We ran DFT-r2SCAN on Ag4 In1 La1 in No. 216 and found that its ΔHf is -0.29 eV per atom.

We ran DFT-r2SCAN on Au1 Li1 Mg1 Se2 in No. 49 and found that its lowest optical phonon frequency at Γ (imaginary shown as negative) is 38.11 cm^-1, its one-third of the trace of the high-frequency dielectric tensor is 5.723 and its n∞ (orientational average) is 2.392.

When As4Se5 in P21/m is calculated with r2SCAN+D3(BJ), the volume per atom is 27.9 Å3/atom.

When Ba2ZrSnO6 in Fm-3m is calculated with PET-MAD-S 1.6+D3(BJ) (machine-learned potential) (remark: without LO-TO splitting), the highest phonon wavenumber at q = 0 (without LO–TO splitting) is 783 cm^-1.

We ran DFT (LDA) on Cu3 K1 S2 in No. 164 and found that its computed minimum direct energy gap is 1.460 eV. When Cu3 K1 S2 (C2/m) is measured, the band gap is 1.46 eV (powder, UV-vis absorption).

We ran MACE-MPA-0 (machine-learned potential) on Au1 Ca1 Ge1 Zn2 in No. 107 and found that its volume per atom is 19.9 Å3/atom.

We ran DFT-HSE06 on Ge1 Si3 in No. 59 and found that its lowest optical phonon frequency at Γ (imaginary shown as negative) is 103.9 cm^-1.

We ran TASK on In2 S2 Te1 in No. 109 and found that its computed bandgap energy is 2.84 eV.